formula  symmetry  case  measured  theory  remark  result
SiO2  No. 182  -  SiO2 (P42/mnm): highest zone-centre phonon 966.2 cm⁻¹ (Raman)  rev-vdW-DF2  without LO-TO splitting  ω_max(Γ) 1244 cm⁻¹
Zn7S2Se2Te3  No. 12  on the lattice of Sn7S2Se2Te3  -  r2SCAN  -  frequency of the lowest Γ-point optical mode (negative values denote imaginary frequencies) -87.83 cm⁻¹
K2SnBrI3  No. 71  -  -  evGW@r²SCAN  -  calculated energy gap 2.04 eV
strontium titanium tin oxide Sr3Ti2SnO9  No. 164  -2.4% uniaxial strain along [11-20]  -  SevenNet-l3i5 (machine-learned potential)  -  mean atomic volume 12.7 Å^3/atom
Na5HBr3F  No. 8  -  -  PBEsol+D3(BJ)  -  enthalpy of formation -1.73 eV per atom
potassium silver zinc sulfide KAgZn3S4  No. 8  -  -  r²SCAN+rVV10  -  mean atomic volume 21.2 Å^3/atom
calcium zinc oxide Ca2ZnO3  No. 71  -  -  HSE06  -  crystal density 4.142 g cm⁻³; mean nearest-neighbour distance 2.084 Å; lattice parameter along the a axis 3.248 Å; lattice parameter b 3.791 Å; unit-cell parameter c 12.61 Å; Ca-site bond length averaged over the 7 nearest neighbours 2.480 Å
pyrite-type SiN2  -  -  -  G0W0+BSE  -  binding energy of the lowest zero-momentum exciton 0.475 eV; index of refraction at 589 nm (excitons included) 2.257
magnesium palladium arsenide MgPd5As  No. 123  -  -  PBEsol+SOC  -  density of states within about 0.2 eV of the Fermi energy 0.392 states/eV per atom
Mg2Hg2Se3Te  P3m1  -  -  SevenNet-l3i5 (machine-learned potential)  -  K0 39 GPa
intermetallic Ti3Zr3Au2  No. 155  -  -  HSE06  doubtful: it includes the strain energy of another functional's geometry  enthalpy of formation -0.32 eV per atom
intermetallic HfFeIrIn  No. 216  -  -  TM  -  mean atomic volume 15.7 Å^3/atom
KHF2  No. 166  -  KHF2 (I4/mcm): formation enthalpy -927.7 kJ/mol (298.15 K)  RPA@r²SCAN  -  enthalpy of formation -2.36 eV per atom
CuGeP2  No. 122  +2% biaxial strain in the (001) plane  -  PET-OMat-S (machine-learned potential)  -  frequency of the lowest Γ-point optical mode (negative values denote imaginary frequencies) 96.53 cm⁻¹
Si2CGe  Pmn21  +2.4% uniaxial strain along [010]  -  GFN1-xTB (tight binding)  -  mean atomic volume 16.4 Å^3/atom
GeSn2  P3m1  +4.5% uniaxial strain along [0001], other dimensions held  -  PBEsol  -  frequency of the lowest Γ-point optical mode (negative values denote imaginary frequencies) 24.94 cm⁻¹